Formula	Symmetry	Theory	Result	measured
monoclinic Te7S2	C2, No. 5	Boltzmann equation in r²SCAN+rVV10	off-diagonal fraction κ_OD/κ_L at 300 K (BTE, r2SCAN) 6.92 %; max-to-min anisotropy ratio of the phonon thermal conductivity at 300 K from r²SCAN BTE calculations 1.85; r2SCAN BTE phonon thermal conductivity κ_ph in the direction of poorest heat conduction at 300 K 0.87 W m-1 K-1; r2SCAN Boltzmann-equation mean phonon linewidth relative to frequency at 300 K 2.56 %; average lattice thermal conductivity at 300 K from the Boltzmann transport equation with r2SCAN 1.17 W m-1 K-1	-
monoclinic Pb2GeTa4O13	P2_1, No. 4	Boltzmann equation in r²SCAN	off-diagonal fraction κ_OD/κ_L at 300 K (BTE, r2SCAN) 44.54 %; max-to-min anisotropy ratio of the phonon thermal conductivity at 300 K from r²SCAN BTE calculations 1.22; r2SCAN BTE phonon thermal conductivity κ_ph in the direction of poorest heat conduction at 300 K 1.36 W m-1 K-1; average frequency-normalised phonon broadening at 300 K at the r2SCAN level 3.7 %; average lattice thermal conductivity at 300 K from the Boltzmann transport equation with r2SCAN 1.49 W m-1 K-1	-
rhombohedral Bi2Te3	R-3m, No. 166	Boltzmann equation in r²SCAN+rVV10	off-diagonal fraction κ_OD/κ_L at 300 K (BTE, r2SCAN) 5.15 %; max-to-min anisotropy ratio of the phonon thermal conductivity at 300 K from r²SCAN BTE calculations 2.99; r2SCAN BTE phonon thermal conductivity κ_ph in the direction of poorest heat conduction at 300 K 0.74 W m-1 K-1; r2SCAN Boltzmann-equation mean phonon linewidth relative to frequency at 300 K 2.12 %; average lattice thermal conductivity at 300 K from the Boltzmann transport equation with r2SCAN 1.72 W m-1 K-1	thermal conductivity = 0.016 W/(cm K), or 1.6 W/(m K)
orthorhombic Mg4Te3S	Pmm2, No. 25	Boltzmann equation in r²SCAN+rVV10	off-diagonal fraction κ_OD/κ_L at 300 K (BTE, r2SCAN) 0.94 %; max-to-min anisotropy ratio of the phonon thermal conductivity at 300 K from r²SCAN BTE calculations 1.37; lowest directional κ_L at 300 K (r2SCAN+vdW) 7.00 W m-1 K-1; r2SCAN Boltzmann-equation mean phonon linewidth relative to frequency at 300 K 0.87 %; average lattice thermal conductivity at 300 K from the Boltzmann transport equation with r2SCAN 7.91 W m-1 K-1	-
orthorhombic Zn2PtO4	Cmmm, No. 65	Boltzmann equation in r²SCAN	off-diagonal fraction κ_OD/κ_L at 300 K (BTE, r2SCAN) 8.56 %; max-to-min anisotropy ratio of the phonon thermal conductivity at 300 K from r²SCAN BTE calculations 3.00; r2SCAN BTE phonon thermal conductivity κ_ph in the direction of poorest heat conduction at 300 K 2.70 W m-1 K-1; r2SCAN Boltzmann-equation mean phonon linewidth relative to frequency at 300 K 7.58 %; orientationally averaged κ_lat at 300 K from r2SCAN 4.8 W m-1 K-1	-
triclinic Sr2EuMgSi2O8	P-1, No. 2	Boltzmann equation in r²SCAN	off-diagonal fraction κ_OD/κ_L at 300 K (BTE, r2SCAN) 30.10 %; average frequency-normalised phonon broadening at 300 K at the r2SCAN level 3.9 %	-
monoclinic HgCd2ZnSb4	Pc, No. 7	Boltzmann equation in r²SCAN	off-diagonal fraction κ_OD/κ_L at 300 K (BTE, r2SCAN) 29.40 %; max-to-min anisotropy ratio of the phonon thermal conductivity at 300 K from r²SCAN BTE calculations 1.27; r2SCAN BTE phonon thermal conductivity κ_ph in the direction of poorest heat conduction at 300 K 0.40 W m-1 K-1; r2SCAN Boltzmann-equation mean phonon linewidth relative to frequency at 300 K 6.53 %; average lattice thermal conductivity at 300 K from the Boltzmann transport equation with r2SCAN 0.47 W m-1 K-1	-
rhombohedral CdAlGe3Si3AsS	R3m, No. 160	Boltzmann equation in r²SCAN	off-diagonal fraction κ_OD/κ_L at 300 K (BTE, r2SCAN) 1.32 %; r2SCAN Boltzmann-equation mean phonon linewidth relative to frequency at 300 K 0.68 %	-
triclinic LiMoO2	P-1, No. 2	Boltzmann equation in r²SCAN	off-diagonal fraction κ_OD/κ_L at 300 K (BTE, r2SCAN) 6.75 %; max-to-min anisotropy ratio of the phonon thermal conductivity at 300 K from r²SCAN BTE calculations 2.91; r2SCAN BTE phonon thermal conductivity κ_ph in the direction of poorest heat conduction at 300 K 4.11 W m-1 K-1; r2SCAN Boltzmann-equation mean phonon linewidth relative to frequency at 300 K 3.30 %; average lattice thermal conductivity at 300 K from the Boltzmann transport equation with r2SCAN 8.51 W m-1 K-1	-
orthorhombic CuB3SeS3	Immm, No. 71	Boltzmann equation in r²SCAN	off-diagonal fraction κ_OD/κ_L at 300 K (BTE, r2SCAN) 4.41 %; r2SCAN anisotropy ratio (max/min) of the lattice thermal conductivity κ_L at 300 K 4.1; lowest directional κ_L at 300 K (r2SCAN) 2.55 W m-1 K-1; average frequency-normalised phonon broadening at 300 K at the r2SCAN level 2.6 %; average lattice thermal conductivity at 300 K from the Boltzmann transport equation with r2SCAN 5.49 W m-1 K-1	-
monoclinic ZrSn3O8	P2, No. 3	Boltzmann equation in r²SCAN	off-diagonal fraction κ_OD/κ_L at 300 K (BTE, r2SCAN) 2.00 %; max-to-min anisotropy ratio of the phonon thermal conductivity at 300 K from r²SCAN BTE calculations 1.31; r2SCAN BTE phonon thermal conductivity κ_ph in the direction of poorest heat conduction at 300 K 13.35 W m-1 K-1; r2SCAN Boltzmann-equation mean phonon linewidth relative to frequency at 300 K 1.00 %; orientationally averaged κ_lat at 300 K from r2SCAN 15.7 W m-1 K-1	-
monoclinic MgBe4Se5	P2_1, No. 4	Boltzmann equation in r²SCAN+rVV10	off-diagonal fraction κ_OD/κ_L at 300 K (BTE, r2SCAN) 0.75 %; max-to-min anisotropy ratio of the phonon thermal conductivity at 300 K from r²SCAN BTE calculations 1.23; lowest directional κ_L at 300 K (r2SCAN+vdW) 21 W m-1 K-1; r2SCAN Boltzmann-equation mean phonon linewidth relative to frequency at 300 K 0.46 %; average lattice thermal conductivity at 300 K from the Boltzmann transport equation with r2SCAN 23.22 W m-1 K-1	-
ZnTe	-	Boltzmann equation in r²SCAN+rVV10	off-diagonal fraction κ_OD/κ_L at 300 K (BTE, r2SCAN) 1.00 %; max-to-min anisotropy ratio of the phonon thermal conductivity at 300 K from r²SCAN BTE calculations 1.00; r2SCAN BTE phonon thermal conductivity κ_ph in the direction of poorest heat conduction at 300 K 20.38 W m-1 K-1; r2SCAN Boltzmann-equation mean phonon linewidth relative to frequency at 300 K 1.10 %; average lattice thermal conductivity at 300 K (r2SCAN+rVV10) 20.4 W m-1 K-1	thermal conductivity = 18 W/(m K) (300 K)
orthorhombic Rb2Tl2HgMn5Te8	Pba2, No. 32	Boltzmann equation in r²SCAN+rVV10	off-diagonal fraction κ_OD/κ_L at 300 K (BTE, r2SCAN) 49.17 %; r2SCAN Boltzmann-equation mean phonon linewidth relative to frequency at 300 K 7.98 %	-
orthorhombic MoSi2	Cccm, No. 66	Boltzmann equation in r²SCAN	off-diagonal fraction κ_OD/κ_L at 300 K (BTE, r2SCAN) 1.36 %; r2SCAN Boltzmann-equation mean phonon linewidth relative to frequency at 300 K 0.33 %	-
cubic PtN2	Pa-3, No. 205	Boltzmann equation in r²SCAN	off-diagonal fraction κ_OD/κ_L at 300 K (BTE, r2SCAN) 0.12 %; max-to-min anisotropy ratio of the phonon thermal conductivity at 300 K from r²SCAN BTE calculations 1.00; r2SCAN BTE phonon thermal conductivity κ_ph in the direction of poorest heat conduction at 300 K 275.94 W m-1 K-1; average frequency-normalised phonon broadening at 300 K at the r2SCAN level 0.2 %; orientationally averaged κ_lat at 300 K from r2SCAN 275.94 W m-1 K-1	-
monoclinic CuNb3O8	P2_1/c, No. 14	Boltzmann equation in r²SCAN	off-diagonal fraction κ_OD/κ_L at 300 K (BTE, r2SCAN) 36.42 %; r2SCAN anisotropy ratio (max/min) of the lattice thermal conductivity κ_L at 300 K 1.7; lowest directional κ_L at 300 K (r2SCAN) 1.50 W m-1 K-1; average frequency-normalised phonon broadening at 300 K at the r2SCAN level 4.0 %; average lattice thermal conductivity at 300 K from the Boltzmann transport equation with r2SCAN 2.00 W m-1 K-1	-
tetragonal In2SbP	I-42d, No. 122	Boltzmann equation in r²SCAN+rVV10	off-diagonal fraction κ_OD/κ_L at 300 K (BTE, r2SCAN) 0.90 %; max-to-min anisotropy ratio of the phonon thermal conductivity at 300 K from r²SCAN BTE calculations 1.06; r2SCAN BTE phonon thermal conductivity κ_ph in the direction of poorest heat conduction at 300 K 12.81 W m-1 K-1; r2SCAN Boltzmann-equation mean phonon linewidth relative to frequency at 300 K 0.71 %; average lattice thermal conductivity at 300 K from the Boltzmann transport equation with r2SCAN 13.32 W m-1 K-1	-
monoclinic B4C	Cm, No. 8	Boltzmann equation in r²SCAN	off-diagonal fraction κ_OD/κ_L at 300 K (BTE, r2SCAN) 0.21 %; max-to-min anisotropy ratio of the phonon thermal conductivity at 300 K from r²SCAN BTE calculations 1.16; r2SCAN BTE phonon thermal conductivity κ_ph in the direction of poorest heat conduction at 300 K 144.21 W m-1 K-1; r2SCAN Boltzmann-equation mean phonon linewidth relative to frequency at 300 K 0.18 %; orientationally averaged κ_lat at 300 K from r2SCAN 154.9 W m-1 K-1	B4C (rhombohedral, R-3m): thermal conductivity = 28 W/(m K) (ceramic, 293 K)
trigonal BaBi2O6	P-31m, No. 162	Boltzmann equation in r²SCAN	off-diagonal fraction κ_OD/κ_L at 300 K (BTE, r2SCAN) 3.28 %; max-to-min anisotropy ratio of the phonon thermal conductivity at 300 K from r²SCAN BTE calculations 1.90; r2SCAN BTE phonon thermal conductivity κ_ph in the direction of poorest heat conduction at 300 K 2.60 W m-1 K-1; average frequency-normalised phonon broadening at 300 K at the r2SCAN level 1.5 %; orientationally averaged κ_lat at 300 K from r2SCAN 4.17 W m-1 K-1	-
orthorhombic CaPt3O6	Immm, No. 71	Boltzmann equation in r²SCAN	off-diagonal fraction κ_OD/κ_L at 300 K (BTE, r2SCAN) 3.00 %; max-to-min anisotropy ratio of the phonon thermal conductivity at 300 K from r²SCAN BTE calculations 1.31; r2SCAN BTE phonon thermal conductivity κ_ph in the direction of poorest heat conduction at 300 K 9.51 W m-1 K-1; r2SCAN Boltzmann-equation mean phonon linewidth relative to frequency at 300 K 2.00 %; average lattice thermal conductivity at 300 K from the Boltzmann transport equation with r2SCAN 11.01 W m-1 K-1	-
orthorhombic AgTa3O8	Ibam, No. 72	Boltzmann equation in r²SCAN	off-diagonal fraction κ_OD/κ_L at 300 K (BTE, r2SCAN) 25.20 %; max-to-min anisotropy ratio of the phonon thermal conductivity at 300 K from r²SCAN BTE calculations 1.40; r2SCAN BTE phonon thermal conductivity κ_ph in the direction of poorest heat conduction at 300 K 2.64 W m-1 K-1; r2SCAN Boltzmann-equation mean phonon linewidth relative to frequency at 300 K 3.25 %; orientationally averaged κ_lat at 300 K from r2SCAN 3.1 W m-1 K-1	-
tetragonal MgHgSi2As4	I-4, No. 82	Boltzmann equation in r²SCAN	off-diagonal fraction κ_OD/κ_L at 300 K (BTE, r2SCAN) 2.51 %; max-to-min anisotropy ratio of the phonon thermal conductivity at 300 K from r²SCAN BTE calculations 1.14; r2SCAN BTE phonon thermal conductivity κ_ph in the direction of poorest heat conduction at 300 K 3.24 W m-1 K-1; r2SCAN Boltzmann-equation mean phonon linewidth relative to frequency at 300 K 1.38 %; orientationally averaged κ_lat at 300 K from r2SCAN 3.5 W m-1 K-1	-
tetragonal Ag2BeGeO4	I-4, No. 82	Boltzmann equation in r²SCAN	off-diagonal fraction κ_OD/κ_L at 300 K (BTE, r2SCAN) 15.95 %; max-to-min anisotropy ratio of the phonon thermal conductivity at 300 K from r²SCAN BTE calculations 1.55; r2SCAN BTE phonon thermal conductivity κ_ph in the direction of poorest heat conduction at 300 K 1.25 W m-1 K-1; r2SCAN Boltzmann-equation mean phonon linewidth relative to frequency at 300 K 4.20 %; average lattice thermal conductivity at 300 K from the Boltzmann transport equation with r2SCAN 1.71 W m-1 K-1	-
AlSb	F-43m	Boltzmann equation in r²SCAN+rVV10	off-diagonal fraction κ_OD/κ_L at 300 K (BTE, r2SCAN) 1.00 %; max-to-min anisotropy ratio of the phonon thermal conductivity at 300 K from r²SCAN BTE calculations 1.00; r2SCAN BTE phonon thermal conductivity κ_ph in the direction of poorest heat conduction at 300 K 56.39 W m-1 K-1; r2SCAN Boltzmann-equation mean phonon linewidth relative to frequency at 300 K 0.20 %; average lattice thermal conductivity at 300 K (r2SCAN+rVV10) 56.4 W m-1 K-1	thermal conductivity = 0.6 W/(cm K) (298 K, lattice part)
monoclinic Cs5SnAs2P	P2_1/c, No. 14	Boltzmann equation in r²SCAN+rVV10	off-diagonal fraction κ_OD/κ_L at 300 K (BTE, r2SCAN) 39.99 %; max-to-min anisotropy ratio of the phonon thermal conductivity at 300 K from r²SCAN BTE calculations 1.09; r2SCAN BTE phonon thermal conductivity κ_ph in the direction of poorest heat conduction at 300 K 0.32 W m-1 K-1; r2SCAN Boltzmann-equation mean phonon linewidth relative to frequency at 300 K 4.64 %; average lattice thermal conductivity at 300 K (r2SCAN+rVV10) 0.33 W m-1 K-1	-
tetragonal CdBeO2	I-42d, No. 122	Boltzmann equation in r²SCAN	off-diagonal fraction κ_OD/κ_L at 300 K (BTE, r2SCAN) 4.30 %; max-to-min anisotropy ratio of the phonon thermal conductivity at 300 K from r²SCAN BTE calculations 1.10; r2SCAN BTE phonon thermal conductivity κ_ph in the direction of poorest heat conduction at 300 K 8.19 W m-1 K-1; r2SCAN Boltzmann-equation mean phonon linewidth relative to frequency at 300 K 1.71 %; orientationally averaged κ_lat at 300 K from r2SCAN 8.7 W m-1 K-1	-
Ba2Ge2Te5	Pna21	Boltzmann equation in r²SCAN+rVV10	off-diagonal fraction κ_OD/κ_L at 300 K (BTE, r2SCAN) 16.76 %; max-to-min anisotropy ratio of the phonon thermal conductivity at 300 K from r²SCAN BTE calculations 1.15; r2SCAN BTE phonon thermal conductivity κ_ph in the direction of poorest heat conduction at 300 K 0.78 W m-1 K-1; r2SCAN Boltzmann-equation mean phonon linewidth relative to frequency at 300 K 1.55 %; average lattice thermal conductivity at 300 K from the Boltzmann transport equation with r2SCAN 0.82 W m-1 K-1; average lattice thermal conductivity at 300 K for a grain size of 20 nm (r2SCAN+rVV10) 0.440 W m-1 K-1	-
rhombohedral Sr6ScAl(BO3)6	R-3, No. 148	Boltzmann equation in r²SCAN	off-diagonal fraction κ_OD/κ_L at 300 K (BTE, r2SCAN) 14.01 %; max-to-min anisotropy ratio of the phonon thermal conductivity at 300 K from r²SCAN BTE calculations 1.32; r2SCAN BTE phonon thermal conductivity κ_ph in the direction of poorest heat conduction at 300 K 2.63 W m-1 K-1; r2SCAN Boltzmann-equation mean phonon linewidth relative to frequency at 300 K 1.99 %; orientationally averaged κ_lat at 300 K from r2SCAN 2.91 W m-1 K-1	-
monoclinic Y2WO6	-	Boltzmann equation in r²SCAN	off-diagonal fraction κ_OD/κ_L at 300 K (BTE, r2SCAN) 11.27 %; max-to-min anisotropy ratio of the phonon thermal conductivity at 300 K from r²SCAN BTE calculations 1.39; r2SCAN BTE phonon thermal conductivity κ_ph in the direction of poorest heat conduction at 300 K 4.10 W m-1 K-1; r2SCAN Boltzmann-equation mean phonon linewidth relative to frequency at 300 K 1.93 %; average lattice thermal conductivity at 300 K from the Boltzmann transport equation with r2SCAN 4.73 W m-1 K-1	-
3R-CuInO2	-	Boltzmann equation in r²SCAN	off-diagonal fraction κ_OD/κ_L at 300 K (BTE, r2SCAN) 0.37 %; max-to-min anisotropy ratio of the phonon thermal conductivity at 300 K from r²SCAN BTE calculations 1.41; r2SCAN BTE phonon thermal conductivity κ_ph in the direction of poorest heat conduction at 300 K 26.56 W m-1 K-1; r2SCAN Boltzmann-equation mean phonon linewidth relative to frequency at 300 K 1.11 %; average lattice thermal conductivity at 300 K from the Boltzmann transport equation with r2SCAN 30.20 W m-1 K-1	-
monoclinic Tb4FeCr3O12	P2_1/c, No. 14	Boltzmann equation in r²SCAN+rVV10	off-diagonal fraction κ_OD/κ_L at 300 K (BTE, r2SCAN) 8.73 %; r2SCAN Boltzmann-equation mean phonon linewidth relative to frequency at 300 K 1.67 %	-